Calculated properties

Within PET-OMAD-S (machine-learned potential), bismuth substituting for tantalum in TiTaSn$_4$ (space group I4/mcm) (1 in 4) is found to have a substitution energy of 1.0 eV.
Within GGA-PBEsol, B82-Zr$_2$Al is found to have a volume of 20 Å³/atom.
Within GGA-PBEsol, a neutral Mg vacancy in MgCd3STe3 (space group R3m) (32-atom cell, from the pure elements) (remark: doubtful) is found to have a formation energy of 3.3 eV.
Within HSE06+D3, Zr2Br3ClI4 (space group P1) is found to have a calculated band gap of 3.2 eV.
Within GGA-PBEsol, TaNb$_4$CN$_4$ (space group I4mm) is found to have a formation energy of -1.1 eV/atom.
Within r²SCAN, the (100) surface of YRh2Zn2 (space group P4/mbm) (10.8 Å film) is found to have a mean distance to the nearest neighbour of 2.587 Å, a distance between the film's outermost nuclei of 9.267 Å and a shortest distance between two atoms of 2.495 Å.
Pd$_2$Mn$_3$Ni$_2$ (space group Fmm2) was studied in GGA-PBEsol (remark: doubtful), where its density of states within about 0.4 eV of the Fermi level equals 1.349 states/eV per atom, its spin polarisation near the Fermi level equals -19.23 % and its largest spin moment on one atom equals 3.420 μB.
Within MACE-MPA-0 (machine-learned potential), TiMnFeAl (space group F$\bar{4}$3m) is found to have a bulk modulus of 152 GPa.
Tellurium substituting for sulfur (site 3 of 3) in wurtzite-stannite Cu$_2$HgSiS$_4$ (1 in 16) was studied in DD-PBE0, where its calculated widest gap near the Fermi level equals 1.402 eV and its calculated gap between filled and empty levels equals 1.402 eV.
Within HSE12, the (100) surface plane of La$_2$Rh$_2$In (space group P4/mbm) (7.6 Å film) is found to have a work function of 2.2 eV.
Tin substituting for zinc in rock-salt zinc monoxide (1 in 27) was studied in GGA-PBEsol, where its calculated gap between filled and empty levels equals 0.507 eV.
The (001) surface plane of Ag$_2$SeO$_4$ (silver(I) selenate) (space group Fddd) (12.5 Å film) was studied in HISS, where its calculated band gap equals 3.5 eV.
Within GGA-PBEsol, the (101) surface plane of MoSi2-type Ti$_2$Pd (5.9 Å film) is found to have a work function of 3.6 eV.
Within vdW-DF-cx, Ta5Nb3N6 (space group C2/m) (remark: doubtful: it includes the strain energy of another functional's geometry) is found to have a formation energy of -1.3 eV/atom.
Within r²SCAN, A15 V$_3$Pd (space group Pm$\bar{3}$n) is found to have a density of states within about 0.4 eV of the Fermi level of 1.280 states/eV per atom, a shear modulus (Hill average) of 90.27 GPa, a Young's modulus (Hill average) of 237.1 GPa, an elastic constant C11 of 384.0 GPa, an elastic constant C12 of 125.7 GPa and an elastic constant C44 of 70.78 GPa.
Within optPBE-vdW, Se substituting for O in Ca4NiO6 (space group R-3c) (1 in 24) is found to have a net spin moment of the cell of 2 μB and a largest spin moment on one atom of 0.654 μB.
Within HSE, the (001) surface plane of ScIrGa$_2$ (space group P2$_1$/m) (4.8 Å film) (remark: doubtful: it includes the strain energy of another functional's geometry) is found to have a surface energy of 1.4 J/m2.
Within PBEsol+DMFT, Ba2HfNbO6 (space group I4/mmm) is found to have a largest lasting moment of a d shell in the paramagnet of 0.392 μB and a largest instantaneous moment of a d shell of 1.478 μB.
Pt$_2$Ag (space group P3) was studied in r²SCAN, where its lattice constant a equals 5.597 Å and its lattice constant c equals 6.977 Å.
Aluminum substituting for vanadium in L10 VIr (space group P4/mmm) (1 in 16) was studied in r²SCAN, where its density of states within about 0.4 eV of the Fermi level equals 0.960 states/eV per atom.
Within GGA-PBEsol, a neutral silicon vacancy defect in ThCr2Si2-type LaCo$_2$Si$_2$ (25-atom cell) is found to have a density of states within about 0.4 eV of the Fermi level of 0.774 states/eV per atom.
Within PET-OMat-S (machine-learned potential), manganese substituting for chromium in L12 CrNi$_3$ (1 in 8) is found to have a substitution energy of -0.5 eV.
The (110) surface plane of In$_8$Sn (space group I4/mmm) (13.6 Å film) was studied in r²SCAN (remark: doubtful), where its density of states within about 0.2 eV of the Fermi level equals 0.397 states/eV per atom.
A (010)-cut slab of ScZrZn$_2$ (about 14 Å thick ({110} on the underlying cubic axes), with Li for the outermost Sc) was studied in GGA-PBEsol, where its density of states within about 0.2 eV of the Fermi level equals 0.818 states/eV per atom.
Within HSEsol, the (010) surface of MgHg2Te3 (space group Imm2) (13.8 Å film) is found to have an electron affinity of 4.3 eV.
Within MVS, CaZnAsCl (space group R$\bar{3}$m) is found to have a hole mass (harmonic mean over directions) of 0.404 m_e.
Within HSE, nitrogen substituting for oxygen (site 1 of 2) in MgBi$_2$O$_6$ (space group P4$_2$/mnm) (1 in 24) is found to have a calculated widest gap near the Fermi level of 1.008 eV, a calculated gap between filled and empty levels of 1.008 eV, a net spin moment of the cell of 1 μB and a largest spin moment on one atom of 0.874 μB. As measured, undoped MgBi2O6 (trirutile, P42/mnm) has a band gap of 1.61 eV.
Within M11, antimony substituting for sulfur in ordered MgS$_{0.25}$Te$_{0.75}$ (space group Pmn2$_1$) (1 in 4) (remark: doubtful) is found to have a calculated widest gap near the Fermi level of 5.150 eV.
The (010) surface plane of Au$_2$Al (space group Cmc2$_1$) (17.7 Å film) was studied in BEEF-vdW (remark: doubtful: it includes the strain energy of another functional's geometry), where its surface energy equals 1.0 J/m2.
Within GGA-PBEsol, Y$_2$FeC$_2$ (space group C2/m) is found to have a bulk modulus of 117 GPa.
Within SCAN, the (10$\bar{1}$0) surface plane of Ca$_2$H$_3$Br (space group P$\bar{3}$m1) (10.0 Å film) is found to have an electron affinity of 1.1 eV.
Within GGA-PBEsol, the (001) surface of α-cristobalite SiO2 (space group P41212) (8.8 Å film) is found to have a calculated smallest direct gap of 3.703 eV. When bulk SiO2 (P42/mnm) is measured, the optical gap is 8.75 eV (single crystal, 290 K, optical absorption threshold).